We ran DFT-PBE on MgSnO2 [No. 160] and found that its volume per atom is 15.2 Å³ per atom.
We ran MACE-MPA-0 (machine-learned potential) on CoAl2B6 [No. 166] (remark: not the ground state) and found that its volume per atom is 8.1 Å³ per atom.
We ran PET-OMat-S (machine-learned potential) on antifluorite Mg2Sn [Fm-3m] and found that its volume per atom is 26.3 Å³ per atom. Experiment gives it a volume of 25.73 Å³/atom (diffraction).
When Ti2TaNbN4 [No. 160] is calculated with DFT (r2SCAN), the volume per atom is 10.1 Å³ per atom.
We ran DFT-PBE on Ca2TiSnO6 [No. 87] and found that its volume per atom is 12.4 Å³ per atom.
When Ta2O5 [I4/mmm] is calculated with DFT (LDA), the volume per atom is 18.2 Å³ per atom. In experiments on Ta2O5 (Pmmm), the volume is 12.73 Å³/atom (diffraction).
When Ni2SSe [No. 187] is calculated with DFT-PBE, the volume per atom is 14.6 Å³ per atom.
We ran RPBE on SrMgCuSb2 [No. 156] and found that its volume per atom is 29.2 Å³ per atom.
When rock-salt tantalum monocarbide is calculated with MS2, the volume per atom is 11.0 Å³ per atom. In experiments on it, the volume is 11.04 Å³/atom (diffraction).
When KNaAl2Te4 [No. 97] (uniaxial strain ∥ [001]: +1.5%) is calculated with PET-OMAD-S (machine-learned potential), the volume per atom is 29.9 Å³ per atom.
When Nb3Sb [No. 223] ((111) plane strained biaxially by +2%) is calculated with PET-OMat-S (machine-learned potential), the volume per atom is 19.2 Å³ per atom. In experiments on unstrained Nb3Sb (Pm-3n), the volume is 18.24 Å³/atom (diffraction).
When Sn3Si5 [No. 215] is calculated with GFN1-xTB (tight binding), the volume per atom is 25.6 Å³ per atom.
We ran DFT-PBE on AsAlNSb [P3m1] and found that its volume per atom is 21.7 Å³ per atom.
We ran DFT-PBE on Sr2TiRuO6 [P4/mbm] (-1% biaxial strain in the (001) plane) and found that its volume per atom is 12.1 Å³ per atom.
We ran DFT-PBEsol on Fe3CoPdNi [Amm2] (-0.75% uniaxial strain along [001]) and found that its volume per atom is 11.6 Å³ per atom.
We ran PET-OMAD-S (machine-learned potential) on InAl5N6 [No. 8] and found that its volume per atom is 11.2 Å³ per atom.